Calculated properties

[GGA-PBEsol] delafossite AgInO2: bulk modulus K = 125 GPa
[PET-MAD-S 1.6 (machine-learned potential)] TaMo2CN2 [No. 156]: bulk modulus K = 268 GPa
[GGA-PBEsol] SrIr2 [Fd-3m]: bulk modulus K = 168 GPa; vs experimental value: bulk modulus 148.7 GPa (cubic Laves phase C15 (MgCu2 type))
[PET-OMAD-S (machine-learned potential)] calcite-type InBO3 [No. 167]: bulk modulus K = 161 GPa; vs experimental value: bulk modulus 158 GPa (synchrotron powder XRD in a diamond anvil cell at room temperature)
[MACE-MPA-0 (machine-learned potential)] ZnOsO4 [No. 13]: bulk modulus K = 117 GPa
[GGA-PBEsol] Ca3PbS4 [No. 221]: bulk modulus K = 61 GPa
[GGA-PBEsol] TiW2CN2 [No. 187]: bulk modulus K = 365 GPa
[DFT-LDA] zinc-blende BeSe: bulk modulus K = 84 GPa; vs experimental value: bulk modulus 92.2 GPa (zinc blende (B3), powder, 300 K)
[GGA-PBEsol] baddeleyite-type TiO2 [No. 14]: bulk modulus K = 198 GPa; vs experimental value: bulk modulus 304 GPa (powder, X-ray diffraction at 15-42 GPa)
[PBE+D3(BJ)] 2H-SnS2 [No. 164], P = 6 GPa: bulk modulus K = 77 GPa; vs experimental value: SnS2 (berndtite, P-3m1): bulk modulus 29 GPa (single crystal, isothermal, linear P-V fit to 5 GPa, static compression)
[BLYP] KScO2 [No. 166]: bulk modulus K = 96 GPa
[PET-OMAD-S (machine-learned potential)] YCo2B2 [I4/mmm]: bulk modulus K = 150 GPa
[DFT-LDA] ordered Sc0.5Al0.5N [No. 166]: bulk modulus K = 247 GPa
[GGA-PBEsol] cristobalite-type BAsO4, P = 3 GPa: bulk modulus K = 62 GPa; vs experimental value: BAsO4 (I-4): bulk modulus 49 GPa (powder, high-pressure X-ray diffraction)
[GGA-PBEsol] HfWAlC [No. 187]: bulk modulus K = 183 GPa
[GGA-PBEsol] ordered Ta0.5Nb0.5W [No. 47]: bulk modulus K = 259 GPa
[PET-OMat-S (machine-learned potential)] TaGa3 [No. 139]: bulk modulus K = 130 GPa
[GGA-PBEsol] NbFeSb [No. 216]: bulk modulus K = 184 GPa
[GGA-PBEsol] CuAu-ordered GaSb0.5As0.5 [No. 115]: bulk modulus K = 60 GPa
[r²SCAN] ordered AlAs0.5P0.5 [No. 166]: bulk modulus K = 99 GPa
[GGA-PBEsol] ZnO [No. 216], -3% (111) biaxial strain: bulk modulus K = 166 GPa; vs experimental value: unstrained ZnO (wurtzite (B4), P63mc): bulk modulus 144 GPa (ultrasonic pulse technique)
[GGA-PBEsol] MgZnTe2 [P-4m2], -4.5% biaxial strain in the (001) plane: bulk modulus K = 51 GPa
[SevenNet-l3i5 (machine-learned potential)] TaVN2 [P-6m2]: bulk modulus K = 334 GPa
[PET-OMAD-S (machine-learned potential)] CuAu-ordered Al0.5Ga0.5As [No. 115]: bulk modulus K = 65 GPa